Calculated properties

1. 2H-YCuO$_2$ [P6$_3$/mmc], (10$\bar{1}$0) face: r²SCAN VBM depth below vacuum 4.8 eV
2. LaAsS [Pnma], (001) face: r²SCAN VBM depth below vacuum 5.2 eV
3. SrMgSiO$_4$ [Pnma], (010) face: r²SCAN VBM depth below vacuum 3.4 eV
4. PtGe2Te2I2Cl2 [P-3m1], (0001) surface: r2SCAN+rVV10 VBM depth below vacuum 4.3 eV
5. α-boron oxide, (01$\bar{1}$1) face: r²SCAN VBM depth below vacuum 8.5 eV
6. wurtzite-derived Zn$_2$PN$_3$, (100) face: r²SCAN VBM depth below vacuum 5.3 eV
7. scheelite strontium tungstate, (001) face: r2SCAN+rVV10 VBM depth below vacuum 7.5 eV
8. lithium gallium selenide [P2/m], (001) face: r2SCAN+rVV10 VBM depth below vacuum 6.2 eV
9. BaNiO2 [Cmcm], (010) surface plane, spin polarisation off: r2SCAN+rVV10 VBM depth below vacuum 1.4 eV
10. Mg3Mn3V4O16 [R32], (01-12) surface: r2SCAN+U VBM depth below vacuum 6.5 eV
11. Co$_2$ScO$_2$(BO$_3$) [Pbam], (201) face: r²SCAN VBM depth below vacuum 4.5 eV
12. HfZrAl2C2N2 [R-3m], (01-12) surface: r²SCAN VBM depth below vacuum 4.7 eV
13. MgZn$_2$Be$_3$S$_6$ [Pna2$_1$], (100) face: r²SCAN VBM depth below vacuum 6.6 eV
14. tin disulfide [Pnma], (001) face: r2SCAN+rVV10 VBM depth below vacuum 6.2 eV [lab value: SnS2 (2H polytype, hexagonal layered, P-3m1): ionisation energy 6.44 eV (single crystal, (001) face, 300 K, XPS valence band and secondary electron cut-off)]
15. CdZn$_2$F$_6$ [Pnma], (301) face: r²SCAN VBM depth below vacuum 8.1 eV
16. Nd$_2$CuInS$_5$ [Pnma], (101) face: r²SCAN (remark: 4f levels left out) VBM depth below vacuum 5.2 eV